Calculations on intermetallic TaPt8 (I4/mmm) with SevenNet-0 (machine-learned potential) (remark: without LO-TO splitting) yield a highest zone-center phonon frequency of 146 cm-1.
Calculations on GeSi7C2 (R3m) (at 2 GPa) with GFN1-xTB (tight binding) yield a calculated band gap of 0.00 eV.
Calculations on TlSbF4 (C2) (+2% biaxial strain in the (001) plane, other dimensions held) with HISS (remark: without LO-TO splitting) yield a highest zone-center phonon frequency of 556 cm-1.
With CHGNet 0.3.0 (machine-learned potential), we obtain for SiC (Imm2) (+0.75% biaxial strain in the (010) plane) a volume of 11.0 Å³/atom. In the lab, unstrained SiC (R3m) shows a volume of 10.33 Å³/atom (diffraction).
With r2SCAN+D4, we obtain for Be2Br3Cl3Cs2 (P1) a calculated band gap of 5.81 eV.
Calculations on rock-salt MgSe (Fm-3m) with WC yield a calculated band gap of 1.81 eV. Measurements on MgSe (zinc blende, F-43m) find a band gap of 4.05 eV (300 K).
Calculations on MoVTe4 (P-6m2) (-3% uniaxial strain along [1-100]) with rVV10 yield a volume of 26.3 Å³/atom.
Calculations on LiAuSi2 (lithium gold silicide) (P-6m2) with SOGGA yield a volume of 28.4 Å³/atom.
Calculations on CdSn3O4 (Amm2) (+2% biaxial strain in the (001) plane, other dimensions held) with r2SCAN+D3(BJ) yield a mean distance to the nearest neighbour of 2.184 Å, a shortest distance from Cd to its first shell of neighbours of 2.234 Å and a longest distance from Cd to its first shell of neighbours of 2.267 Å.
Calculations on Zr3VO (zirconium vanadium oxide) (Pm-3m) with PBEsol+DMFT yield a largest lasting moment of a d shell in the paramagnet of 1.208 μB, a largest instantaneous moment of a d shell of 2.320 μB and a mass enhancement of the quasiparticles of 1.733.
Calculations on intermetallic MgTi5 (P-6m2) (pressure: 10 GPa) with HSE yield a volume of 16.5 Å³/atom.
Calculations on PbCdSn2Sb4 (lead cadmium tin antimonide) (I-4) (+1.6% equibiaxial strain in (001), other strain components zero) with PET-OMat-S (machine-learned potential) yield an energy relative to the unstrained cell of 4.198 meV/atom and a mean in-plane stress, positive in tension of 1.013 GPa.
Calculations on intermetallic HfRhNiCu (Pmmm) ((001) plane strained biaxially by -1.6%) with WC yield a volume of 13.4 Å³/atom.
With Stillinger-Weber (force field), we obtain for HgZn4Te5 (I-4m2) (at 4 GPa) a volume of 27.4 Å³/atom.
Calculations on SrPtGe3 (strontium platinum germanide) (I4mm) with optB88-vdW yield a density of states within about 0.2 eV of the Fermi level of 0.355 states/eV per atom.
With PET-OMat-S (machine-learned potential), we obtain for L12 CrPt3 (Pm-3m) (+2.25% biaxial strain in the (110) plane, other dimensions held) a lowest optical phonon at the zone centre (negative if imaginary) of 98.61 cm⁻¹.
Calculations on intermetallic RhZnSn (F-43m) with GGA-PBEsol yield a lowest optical phonon at the zone centre (negative if imaginary) of 152.2 cm⁻¹, an electron-phonon coupling constant λ of 0.543 and an electrons' mean free path at 300 K of 7.482 nm.
Calculations on Ca2S3TeTh (Amm2) with r2SCAN+D3(BJ)-ATM yield a hole mass (harmonic mean over directions) of 0.775 m_e, a highest zone-centre vibration of the computed cell of 272.5 cm⁻¹ and an energy of mixing from Ca2ThTe4 and Ca2ThS4 in the Cmmm structure of 6.433 meV/atom.
With GGA-PBEsol, we obtain for NbWO4 (P2/m) (remark: doubtful: it includes the strain energy of another functional's geometry) a formation energy of -1.96 eV/atom.
Calculations on Hf2SiN (P63/mmc) with MACE-MPA-0 (machine-learned potential) yield a lowest optical phonon at the zone centre (negative if imaginary) of 58.76 cm⁻¹.
Calculations on MgTe (magnesium telluride) (F-43m) (-1% uniaxial strain parallel to [110]) with TASK yield a calculated band gap of 4.30 eV. Experiment gives unstrained MgTe (F-43m) a band gap of 3.67 eV (2 K).
With GGA-PBEsol, we obtain for half-Heusler FeSbV ((001) plane strained biaxially by -1.6%) a lowest optical phonon at the zone centre (negative if imaginary) of 209.6 cm⁻¹.
With HSE, we obtain for Li4ZnN2 (lithium zinc nitride) (R-3m) a calculated band gap of 2.07 eV.
With GLLB-SC, we obtain for CMgN2 (R-3m) (pressure: 8 GPa) (remark: doubtful: the differences between the cells may be largely numerical noise or rounding) a hole mass (harmonic mean over directions) of 1.198 m_e.
Calculations on BrCsHI (Pm) with GGA-PBEsol (remark: without LO-TO splitting) yield a highest zone-center phonon frequency of 937 cm-1.
With PET-OMat-S (machine-learned potential), we obtain for cristobalite-type AlO4P (I-4) ((001) plane strained biaxially by -2%) a volume of 15.6 Å³/atom. Measurements on unstrained AlO4P (P3221) find a volume of 12.88 Å³/atom (298 K, diffraction).
Calculations on Ba3Se2Te (P-3m1) with PET-OMat-S+D3(BJ) (machine-learned potential) yield a bulk modulus of 36 GPa.
With r2SCAN+D4, we obtain for RbMgTlF4 (rubidium magnesium thallium fluoride) (I4mm) ((001) plane strained biaxially by +2.4%) a static dielectric constant of 15.4.
With SCAN+rVV10, we obtain for Hg4STe4Zn (Cm) a calculated band gap of 0.00 eV.
Calculations on InB3N4 (P-43m) with GGA-PBEsol yield a bulk modulus of 277 GPa.
Calculations on Rb2ZnF4 (rubidium zinc fluoride) (I4/mmm) (same cell size and shape as Rb2CdF4) with AM05 yield a calculated band gap of 4.43 eV.
With GGA-PBEsol, we obtain for intermetallic MgYNi2Bi2 (P-3m1) (remark: without LO-TO splitting) a highest zone-center phonon frequency of 245 cm-1.